First-principles data

Crystal; Symmetry; System; Functional; Remark; Result; experiment
tetragonal scandium indium nitride Sc4InN5; I4/mmm, No. 139; under biaxial strain of -0.75% in the (001) plane; SevenNet-l3i5+D3(BJ) (machine-learned potential); -; "strain energy per atom 1.749 meV atom⁻¹; direction-averaged in-plane stress σ_ip (positive for tension) -3.313 GPa"; -
hexagonal zirconium molybdenum nitride ZrMoN2; P-6m2, No. 187; under biaxial strain of -1.5% in the (0001) plane; DFT (PBE); -; computed E_g 0.00 eV; -
orthorhombic iron nickel boride FeNiB; Ima2, No. 46; biaxially strained by +3.6% in the (001) plane, cell otherwise fixed; LDA (VWN); -; "density of electronic states g(E) within roughly 0.2 eV on either side of the Fermi level 0.834 states/eV per atom; spin polarisation near the Fermi level -36.89 %; maximum local spin moment 1.898 μB"; -
orthorhombic sodium lithium zinc sulfide Na3LiZn2S4; Imm2, No. 44; P = 10 GPa; SevenNet-0 (machine-learned potential); -; V/N 16.5 Å3/atom; -
matlockite-type LaOCl; -; biaxially strained by +4.5% in the (100) plane, cell otherwise fixed; LAK; -; computed lowest direct band-gap energy E_dir 4.822 eV; -
In3As2Sb; P1; +0.75% biaxial strain in the (010) plane; DFT (PBEsol); doubtful: it relaxed to a cell whose proportions differ from the given one's by over 8%; V/N 30.6 Å3/atom; -
cubic tin carbide Sn7C; P-43m, No. 215; under biaxial strain of -3% in the (001) plane; DFT (PBE); -; computed E_g 0.00 eV; -
gallium antimonide GaSb; -; ε_[001] = +2%, uniaxial; DFT (PBEsol); -; "mass density 5.526 g/cm^3; mean NN distance 2.654 angstrom; shortest Sb–neighbor distance in the first coordination shell 2.654 angstrom; maximum distance from Sb to its first-shell neighbors 2.654 angstrom; average lateral strain -0.580 %"; unstrained GaSb (F-43m): density 5.62 g/cm³ (298 K)
TiV2NbO8; Pm; -1.5% uniaxial strain along [001]; PET-OMat-S (machine-learned potential); doubtful: it relaxed to a cell whose proportions differ from the given one's by over 8%; "strain energy per atom 0.380 meV atom⁻¹; uniaxial stress (tension positive) -0.453 GPa"; -
cubic VFe intermetallic; Pm-3m, No. 221; constrained to the VRu lattice; DFT (PBEsol); doubtful; bulk elastic modulus 93 GPa; unstrained VFe (Pm-3m): bulk modulus 176 GPa (ultrasonic pulse-echo)
orthorhombic Mo2C; -; -; WC; -; density of electronic states g(E) within roughly 0.4 eV on either side of the Fermi level 0.559 states/eV per atom; -
HfZrO4; P-4m2; +1.12% shear strain between [110] and [001]; DFT (PBE); -; "strain energy per atom -0.001 meV atom⁻¹; τ 0.009 GPa"; -